Calculated properties

When KC3H3O4N2·H2O (Pnnm) is measured, the volume is 10.72 Å³/atom (296 K, diffraction). r²SCAN gives orthorhombic KC₃H₃O₄N₂·H₂O (space group Pnnm, no. 58) a mean atomic volume of 10.5 Å3/atom.
r²SCAN predicts that tetragonal NiPb (space group P4/nmm, no. 129) has a mean atomic volume of 20.8 Å3/atom.
r²SCAN predicts that orthorhombic Zr₃Ge₂Sb₄ (space group Pmm2, no. 25) has a mean atomic volume of 22.1 Å3/atom.
r²SCAN gives Na15CuSi16O16N16 (space group P1) a mean atomic volume of 11.5 Å3/atom.